* monoclinic RhCoLa2Sr2 [C2/m, no. 12], (2+2) SL: SevenNet-l3i5 (machine-learned potential) atomic volume 32 Å^3/atom
* trigonal GaAlTa2Nb2 [P-3m1, no. 164], (2+2) SL: r²SCAN atomic volume 17 Å^3/atom
* tetragonal CaSrRb2As2 [P-4m2, no. 115]: BEEF-vdW atomic volume 39 Å^3/atom
* Sr3Pb3Sn2O2 [R-3m], 1 + 1 superlattice: r²SCAN atomic volume 26 Å^3/atom
* hexagonal NiVGe [P-6m2, no. 187]: PET-OMat-S (machine-learned potential) atomic volume 13 Å^3/atom
* rock-salt vanadium(IV) carbide: rMS-RPBEl atomic volume 9 Å^3/atom [experiment: volume 9.14 Å³/atom (diffraction)]
* tetragonal Bi2HgZnSr2Na2 [P-4m2, no. 115], (2+2) SL: PET-MAD-S 1.6 (machine-learned potential) atomic volume 31 Å^3/atom
* monoclinic TiTaSi4 [P2/c, no. 13], (2+2) SL: PET-OMat-S (machine-learned potential) atomic volume 14 Å^3/atom
* hexagonal ZnCsP [P63/mmc, no. 194]: r²SCAN atomic volume 28 Å^3/atom
* rhombohedral Sn2Nb3Hf3 [R-3, no. 148], (2+2) SL: r2SCAN+D3(BJ)-ATM atomic volume 20 Å^3/atom
* rhombohedral Sb3Te2 [R-3m, no. 166]: PET-OMat-S (machine-learned potential) (remark: doubtful: it relaxed to a cell whose proportions differ from the given one's by over 8%) atomic volume 32 Å^3/atom
* trigonal Ni2MgSrSi2 [P-3m1, no. 164]: SevenNet-0 (machine-learned potential) atomic volume 18 Å^3/atom
* fluorite-type SnO2 [Fm-3m]: HSE06 atomic volume 11 Å^3/atom [experiment: SnO2 (P42/mnm): volume 11.92 Å³/atom (diffraction)]
* orthorhombic PdCuHf2 [Pmm2, no. 25], (3+3) SL: PBEsol atomic volume 17 Å^3/atom
* Cu5Sn [R32]: PBEsol atomic volume 13 Å^3/atom
* orthorhombic AuNi4 [Immm, no. 71]: PBEsol atomic volume 12 Å^3/atom
* SrCaPd2Ga [P2], 2 + 2 superlattice: r²SCAN atomic volume 23 Å^3/atom
* SrCaO2 [R-3m], 1 + 1 superlattice: AM05 atomic volume 15 Å^3/atom
* Hg2SnGeAs2P2 [C2], 1 + 1 superlattice: PBEsol atomic volume 25 Å^3/atom
* hexagonal Zr2Hf2C2SeS [P-6m2, no. 187], (1+1) SL: r²SCAN atomic volume 16 Å^3/atom
* tetragonal Bi2InSr [P4/mmm, no. 123]: r2SCAN+D4 atomic volume 31 Å^3/atom
* MoPdCoNiGe2 [P4mm], 2 + 2 superlattice: r²SCAN atomic volume 14 Å^3/atom
* Ca6Mg2CN [P4/mmm], 2 + 2 superlattice: PBEsol atomic volume 25 Å^3/atom
* Sc4Cu2ZnAl [R-3m]: HSE06 atomic volume 18 Å^3/atom
* tetragonal HgAgNi8Hf2 [P-4m2, no. 115], (1+1) SL: PBEsol atomic volume 13 Å^3/atom
* alpha-cristobalite silicon(IV) oxide [P41212, no. 92]: r²SCAN atomic volume 14 Å^3/atom [experiment: volume 14.11 Å³/atom (10 K, diffraction)]
* TaNbPd6 [Pmm2], 1 + 1 superlattice: MACE-MPA-0 (machine-learned potential) atomic volume 16 Å^3/atom
* monoclinic Pd6SeS [C2/m, no. 12], (2+2) SL: r2SCAN+SOC atomic volume 16 Å^3/atom
* V2Cr2GaSnC2 [P-3m1], 2 + 2 superlattice: PBEsol atomic volume 12 Å^3/atom
* M-yttrium orthoniobate: HSE06 atomic volume 12 Å^3/atom [experiment: volume 12.22 Å³/atom (diffraction)]
* orthorhombic Mo2AsP [Pmm2, no. 25], (3+3) SL: r²SCAN atomic volume 15 Å^3/atom
* Nb2PB [P63/mmc]: PET-OMat-S (machine-learned potential) atomic volume 14 Å^3/atom